Simulation summary

Task: estimate the SevenNet-l3i5 (machine-learned potential) result for MgZnO2 in Pmn21.
Answer: formation energy -2.04 eV/atom

Q: What does r²SCAN give for SnSiSe4 in I-4?
A: The volume is 29.5 Å³/atom.

Q: What does GGA-PBEsol give for ZrTiNb4N6 in C2 (at a pressure of 9 GPa)?
A: The volume is 10.2 Å³/atom.

Task: estimate the GGA-PBEsol result for Ga3V3N8 in P-6.
Answer: volume 12.8 Å³/atom

Q: What does GGA-PBE give for InAlO3 in R32 (R32 order with 88% unlike pairs)?
A: The energy relative to the R32 order with 75% unlike pairs is 23.37 meV/atom.

Q: What does GGA-PBEsol give for LiIn in Pm-3m?
A: The volume is 18.6 Å³/atom.
In experiments on LiIn (Fd-3m), the volume is 19.53 Å³/atom (diffraction).

Q: What does GGA-PBEsol give for In2Ga2SbBi3 in Pm ((001) plane strained biaxially by -3.6%, remaining dimensions unchanged)?
A: The energy relative to the unstrained cell is 21.81 meV/atom and the mean in-plane stress, positive in tension is -3.902 GPa.

Task: estimate the GGA-PBE result for Cu4CoNiSn2 in Amm2 (+2.4% uniaxial strain parallel to [001]).
Answer: longest distance from Cu to its first shell of neighbours 2.947 Å and mean transverse strain -0.745 %

Q: What does r²SCAN give for In3AlAs4 in P1 (ordering with Cm symmetry, 42% of pairs unlike)?
A: The calculated band gap is 0.59 eV.

Q: What does GGA-PBEsol give for FeCoPtNi in Pmmm?
A: The formation energy is -0.13 eV/atom.

Q: What does GGA-PBEsol give for InScN2 in R3m (on the lattice of InAlN2)?
A: The static dielectric constant is 11.0.

Task: estimate the GGA-PBEsol result for κ-Fe3AlC in Pm-3m.
Answer: magnetic moment 0.58 μB/atom

Q: What does r²SCAN give for scandium niobate in P-4m2?
A: The hole mass (harmonic mean over directions) is 1.380 m_e.

Task: estimate the PBE+U result for ReCr2O6 in P42/mnm.
Answer: formation energy -2.21 eV/atom

Q: What does GGA-PBEsol give for CoVO4 in Cmmm (-1% biaxial strain in the (010) plane)?
A: The volume is 8.8 Å³/atom.

Task: estimate the PBE0@PBE result for InGaN2 in P3m1 (-3% strain along [11-20], no Poisson relaxation).
Answer: calculated smallest direct gap 1.976 eV
Measurements on In0.5Ga0.5N (alloy, wurtzite, P63mc) find a band gap of 1.75 eV (film, 295 K, optical absorption).

Task: estimate the LAK result for YFe2 in P63/mmc (remark: doubtful: it includes the strain energy of another functional's geometry).
Answer: formation energy 0.26 eV/atom

Task: estimate the r²SCAN result for Ti3Ta3Ru4Cu2 in P-3m1 ((0001) plane strained biaxially by +2.4%, remaining dimensions unchanged).
Answer: mean distance to the nearest neighbour 2.678 Å, shortest distance from Ti to its first shell of neighbours 2.653 Å and longest distance from Ti to its first shell of neighbours 3.173 Å

Q: What does GGA-PBEsol give for Ga in Cmce (+2.4% biaxial strain in the (100) plane)?
A: The lowest optical phonon at the zone centre (negative if imaginary) is 89.64 cm⁻¹.

Task: estimate the GGA-PBE result for strontium titanate in P4mm ((001) plane strained biaxially by +1.6%, remaining dimensions unchanged) (remark: doubtful: it includes the strain energy of another functional's geometry).
Answer: energy relative to the unstrained cell -6.346 meV/atom

Q: What does GGA-PBEsol give for InBGaAl2As5 in R3m (remark: without LO-TO splitting)?
A: The highest zone-center phonon is 618 cm-1.

Q: What does DFT-LDA give for β-Ti3Au ((001)-plane biaxial strain: +0.8%)?
A: The density of states within about 0.2 eV of the Fermi level is 1.025 states/eV per atom.

Task: estimate the MACE-MPA-0 (machine-learned potential) result for Sn4ZnSe5 in I4/mmm (at a pressure of 1.5 GPa).
Answer: volume 25.6 Å³/atom

Task: estimate the SevenNet-0 (machine-learned potential) result for Nb4CN3 in P-3m1.
Answer: lowest optical phonon at the zone centre (negative if imaginary) 75.48 cm⁻¹